DFT results

Formula, Symmetry, System, Theory, Volume [Å3/atom], experiment
C₆H₃I₃, P2₁2₁2₁, at p = 1.5 GPa, HSE06+D3, 17.1, "C6H3I3 (P212121) at ambient pressure: volume 18.62 Å³/atom (161 K, diffraction)"